First-principles data

Ge3C [No. 115] / GFN1-xTB (tight binding) (remark: without LO-TO splitting) / top optical phonon: 442 cm-1
Ga5AlP2As4 [R3], at 4 GPa / DFT-PBE / mean electron mass: 0.11 m_e
WAl [No. 123], on the lattice of TiAl / DFT-PBE / density of states within about 0.2 eV of the Fermi level: 0.808 states/eV per atom / mean Fermi velocity: 5.702 10⁵ m/s / elastic constant C11: 282.8 GPa / elastic constant C12: 66.61 GPa / elastic constant C13: 135.2 GPa / elastic constant C33: 200.7 GPa
Ba2FeTaO6 [P4/mmm], -1.5% uniaxial strain along [110] / DFT-PBEsol (remark: not the ground state) / density of states within about 0.2 eV of the Fermi level: 0.237 states/eV per atom / spin polarisation near the Fermi level: -50.96 % / largest spin moment on one atom: 3.244 μB / energy relative to the unstrained cell: 2.309 meV/atom / uniaxial stress, positive in tension: -3.749 GPa
Y2Sc2GaN5 [No. 160] / DFT-PBE / mean electron mass: 0.28 m_e
w-BN [P63mc] / DFT-PBEsol / lowest optical phonon at the zone centre (negative if imaginary): 468.6 cm⁻¹ / mean electronic relative permittivity: 4.635 / long-wavelength refractive index (mean over directions): 2.153 / birefringence (extraordinary less ordinary index): 0.037; vs experiment: BN (cubic): electronic permittivity = 4.5 (polycrystal, 298 K, hot-pressed compact of crystallites, infrared reflectivity oscillator analysis); BN (hexagonal layered (hBN), P63/mmc): size of the birefringence = 0.9 (single crystal, at 250 nm, optically negative, imaging spectroscopic ellipsometry); BN (zincblende, F-43m): refractive index = 2.117 (nominally at 540-590 nm)
ScZnGaO4 [R3m] / DFT (LDA) / energy of formation: -2.7 eV/atom
Mg2AsCl [No. 156] / DFT-PBEsol / lowest optical phonon at the zone centre (negative if imaginary): 73.11 cm⁻¹
TaZn2 [No. 227] / DFT-PBEsol (remark: without LO-TO splitting) / top optical phonon: 346 cm-1
TlGaSSe [No. 187] / r2SCAN+D3(BJ) (remark: doubtful: so small a gap may close between the k-points) / theoretical band gap: 0.1 eV
LiCuPO4 [No. 148] / PET-OMat-S (machine-learned potential) (remark: not the ground state; without LO-TO splitting) / top optical phonon: 1147 cm-1
Cd4CrAlO7 [P63/mmc] / DFT-r2SCAN / largest spin moment on one atom: 3.040 μB
NbMo2Se4 [No. 12], +3% uniaxial strain along [001] / SevenNet-l3i5 (machine-learned potential) / energy relative to the unstrained cell: 1.033 meV/atom / uniaxial stress, positive in tension: 0.486 GPa
Fe2Pt3Ni3 [Pmmm] / DFT-PBE / density of states within about 0.2 eV of the Fermi level: 0.871 states/eV per atom / spin polarisation near the Fermi level: -52.62 % / largest spin moment on one atom: 3.051 μB
Sc2GaN3 [No. 139] / DFT-PBEsol / bulk modulus: 210 GPa
Y2WN2O2 [P-6m2], at 2.5 GPa / DFT-HSE06 / theoretical band gap: 0.0 eV